{"formula": "C2H8CaN2O4Te2", "sg": "#14", "case": "at 8 GPa", "xc": "HLE16", "remark": "doubtful", "mean electron mass [electron masses]": 3.01}
{"formula": "ordered NaSe0.5S0.5", "sg": "#186", "case": "+0.8% biaxial strain in the (10-10) plane", "xc": "DFT (LDA)", "hole mass (harmonic mean over directions) [m_e]": 0.560, "energy relative to the unstrained cell [meV/atom]": 0.212, "mean in-plane stress, positive in tension [GPa]": 0.400}
{"formula": "FeIr4Si2", "sg": "#166", "xc": "PET-OMat-S (machine-learned potential)", "elastic constant C44 [GPa]": 110.9, "Poisson's ratio (Hill average)": 0.327, "longitudinal speed of sound in a polycrystal [km/s]": 4.907, "transverse speed of sound in a polycrystal [km/s]": 2.490, "elastic Debye temperature [K]": 343.9}
{"formula": "B2S2O9", "sg": "#5", "case": "+1.5% biaxial strain in the (001) plane", "xc": "HSE06+D3", "computed band gap [eV]": 9.2}
{"formula": "In2Sb2B3N7", "sg": "#44", "xc": "DFT-r2SCAN", "density of states within about 0.4 eV of the Fermi level [states/eV per atom]": 0.140}
{"formula": "C6H16ClN", "sg": "#159", "case": "at 2 GPa", "xc": "CAM-B3LYP", "computed smallest direct gap [eV]": 10.93}
{"formula": "V2ZrS4Te2", "sg": "P-3m1", "xc": "r2SCAN+rVV10", "energy of formation [eV per atom]": -1.1}
{"formula": "MgCdHg2Se4", "sg": "I-42m", "xc": "DFT-PBEsol", "volume [Å³ per atom]": 28}
{"formula": "IrTa2Ge2", "sg": "#12", "xc": "DFT-r2SCAN", "volume [Å³ per atom]": 16}
{"formula": "MgBe7S5Se3", "sg": "#156", "xc": "DFT-HSE06", "computed smallest direct gap [eV]": 4.473, "hole mass (harmonic mean over directions) [m_e]": 0.552, "median energy of the optical transitions [eV]": 8.124}
{"formula": "AuPTe", "sg": "#8", "case": "+2.4% uniaxial strain along [010]", "xc": "PET-OMat-S (machine-learned potential)", "remark": "doubtful: it relaxed to a cell whose proportions differ from the given one's by over 8%", "volume [Å³ per atom]": 25}
{"formula": "ordered Cu2HgSn0.5Ge0.5Se4", "sg": "#38", "xc": "r2SCANh", "computed band gap [eV]": 0.3}
{"formula": "Ni2MnFe", "sg": "#25", "xc": "PBEsol+DMFT", "largest lasting moment of a d shell in the paramagnet [μB]": 2.947, "largest instantaneous moment of a d shell [μB]": 3.276}
{"formula": "BaIrRh2In4", "sg": "#166", "case": "+4.5% biaxial strain in the (11-20) plane, other dimensions held", "xc": "optB88-vdW", "computed band gap [eV]": 0.0}
{"formula": "LaSb", "sg": "P4/mmm", "xc": "DFT-HSE06", "remark": "doubtful: it relaxed to a cell whose proportions differ from the given one's by over 8%", "volume [Å³ per atom]": 30, "experiment": "LaSb (Fm-3m): volume = 34.35 Å³/atom (diffraction)"}
{"formula": "ordered VRhGa0.5Al0.5", "sg": "#187", "xc": "DFT-PBEsol", "bulk modulus [GPa]": 202}